Within GGA-PBEsol, the (0 1 0) facet of orthorhombic Si2N2O in Cmc21 (8.3 Å thick layer) is found to have an IP of 6.57 eV.
The (11-20) facet of rhombohedral Sc3AlN4 (scandium aluminum nitride) in R-3m (7.8 Å thick layer) was studied in GGA-PBE, where its calculated energy band gap equals 0.27 eV.
Within GGA-PBEsol, a hafnium substitutional on zirconium in rhombohedral ZrWC2 (zirconium tungsten carbide) in R-3m (1 in every 7 substituted) is found to have a cell parameter a of 3.167 Å, a c lattice constant of 15.55 Å, an average nearest-neighbor distance at the 6-coordinate dopant site of 2.279 Å and a volume change per atom of -0.281 %.
The (1 1 1) facet of L12 ZrIr3 (9.2 Å thick layer) was studied in BLYP, where its workfunction equals 4.07 eV.
Within HSE06 hybrid DFT, a tellurium substitutional on selenium in orthorhombic Mo2S3Se in Pmm2 (1 in every 4 substituted) is found to have a calculated largest gap near EF of 1.233 eV and a calculated energy gap between occupied and unoccupied states of 1.233 eV. Measurements on Mo2S3Se (alloy, P63/mmc) find an optical gap of 1.79 eV (1 layer, photoluminescence).
A thin film exposing the (110) face of InAs (indium arsenide) (approximately 9 Å thick, with Sb on the outermost As sites) was studied in HSE06@PBE, where its IP equals 4.74 eV.
A neutral vacancy on the strontium sublattice in tetragonal Sr2GaSbO6 in P4/mbm (supercell size: 40 atoms) was studied in r2SCAN meta-GGA, where its calculated energy gap between occupied and unoccupied states equals 0.000 eV.
Within rev-vdW-DF2, neutral oxygen in an interstitial position in hexagonal TaMoTe4 (tantalum molybdenum telluride) in P-6m2 (supercell size: 24 atoms) is found to have a maximum host-atom displacement Δr_max of 0.202 Å.
Within GGA-PBEsol, monoclinic Ca2Si2AsP2Br3 in Cm is found to have a ΔHf of -0.71 eV atom⁻¹.
Within GGA-PBE, tetragonal NaLaZr2O6 (sodium lanthanum zirconium oxide) in I-42m is found to have a mean atomic volume of 13.8 Å³ per atom.
The (1 1 0) facet of cubic Cs2ScInF6 (cesium scandium indium fluoride) in Fm-3m (10.0 Å thick layer) was studied in GGA-PBE, where its mean nearest-neighbour distance equals 2.287 Å, its extent of the slab's atomic coordinates along the surface normal equals 9.094 Å and its shortest interatomic distance equals 1.979 Å.
An yttrium substitutional on barium in orthorhombic BaH2 (barium hydride) in Pnma (1 in every 8 substituted) was studied in r2SCAN meta-GGA, where its cell parameter a equals 6.687 Å, its lattice constant b equals 4.095 Å, its c lattice constant equals 7.580 Å, its average nearest-neighbor distance at the 9-coordinate dopant site equals 2.357 Å and its volume change per atom equals -6.161 %.
Within r2SCAN meta-GGA, the (1 0 0) facet of tetragonal MgSb2O6 in P42/mnm (4.7 Å thick layer) is found to have an electron affinity (EA) of 6.02 eV.
SrCaMg2O8 in P-1 was studied in SevenNet-0 (machine-learned potential), where its vt (polycrystal) equals 3.051 km s⁻¹ and its θD from elastic constants equals 446.2 K.
Within DFT-LDA, RbKW2O6 in Fm-3m is found to have a mean atomic volume of 12.0 Å³ per atom.
The (1 1 0) facet of zinc blende TlBi (4.8 Å thick layer) was studied in r2SCAN meta-GGA, where its electron affinity (EA) equals 3.90 eV.
monoclinic TaNb5CN2 in Cm was studied in GGA-PBEsol (remark: doubtful: it includes the strain energy of another functional's geometry), where its alloy formation enthalpy from the P-31m parent compounds Ta6CN2 and Nb6CN2 equals -2.677 meV atom⁻¹.
Within GGA-PBE, the (0 0 1) facet of rock salt ZrN in Fm-3m (6.9 Å thick layer) is found to have a surface energy per unit area of 1.39 J/m^2.
A two-dimensional (2D) nanosheet of rhombohedral InGaSe2 (indium gallium selenide) in R3m (layer number N = 1) was studied in DFT-LDA (remark: doubtful), where its IP equals 6.27 eV.
Within GGA-PBE, a two-dimensional (2D) nanosheet of W6PS5Se6 (middle dopant pair) (remark: doubtful) is found to have a workfunction of 5.01 eV.
Within HSE06 hybrid DFT, the (0 0 1) facet of wolframite NiWO4 (9.8 Å thick layer) is found to have an IP of 7.93 eV.
Within DFT-LDA, the (1 1 0) facet of cubic CdSe in F-43m (13.1 Å thick layer) is found to have a calculated Eg (direct) of 1.225 eV. In experiments on bulk CdSe (zincblende, F-43m), the band gap is 1.7 eV (300 K).
Within GGA-PBE, the (11-20) surface of Mg2HgZn2Te5 in R3m (9.1 Å film) is found to have a mean nearest-neighbour distance of 2.710 Å, an extent of the slab's atomic coordinates along the surface normal of 7.716 Å and a shortest interatomic distance of 2.618 Å.
Within HSE06@PBE, the (1 0 0) facet of theta-Al2O3 in C2/m (11.6 Å thick layer) is found to have an IP of 8.31 eV.
Within GGA-PBE, monoclinic Ga2AlAs3 (gallium aluminum arsenide) in Cm is found to have a cell parameter a of 7.048 Å, a lattice constant b of 12.21 Å and a c lattice constant of 4.076 Å.
orthorhombic Ga3AlAs4 (gallium aluminum arsenide) in I222 (biaxially strained by +0.5% in the (100) plane) was studied in optB88-vdW, where its calculated largest gap near EF equals 0.693 eV and its calculated energy gap between occupied and unoccupied states equals 0.693 eV. In experiments on Ga0.75Al0.25As (alloy, F-43m), the band gap is 1.81 eV (film, 300 K, direct, reflectivity).
Within MACE-MPA-0 (machine-learned potential), monoclinic Mg6GaAl3O12 (magnesium gallium aluminum oxide) in Cm is found to have a mean atomic volume of 11.1 Å³ per atom.
Within GGA-PBEsol, a neutral vacancy on the sulfur sublattice in greenockite (CdS) (supercell size: 36 atoms) is found to have a mean outward relaxation of the nearest neighbours around the defect of -0.284 Å and a maximum host-atom displacement Δr_max of 0.631 Å.
Within HSE06 hybrid DFT, FeSi-type RuGe (remark: doubtful: the step to a band edge, which was taken from another method's bands, may not hold here) is found to have a calculated Eg (direct) of 0.644 eV. Experimentally, it has a band gap of 0.15 eV (B20 cubic, ceramic, electrical resistivity).
Within GGA-PBEsol, orthorhombic InTaO4 (indium tantalum oxide) in Cmcm (remark: doubtful: it includes the strain energy of another functional's geometry) is found to have a ΔHf of -2.20 eV atom⁻¹.
Within SevenNet-l3i5 (machine-learned potential), a neutral vacancy on the carbon sublattice (site 1 of 3) in trigonal GeSi8C3 in P3m1 (36-atom cell, μi = μi(pure element)) (remark: doubtful: it relaxed to a cell whose proportions differ from the given one's by over 8%) is found to have a formation energy of 0.08 eV.
Within GGA-PBEsol, the (11-20) facet of Si-XII (H-capped slab of thickness 16.4 Å) is found to have a surface energy referenced to the bulk and molecular H2 of 0.176 J/m^2.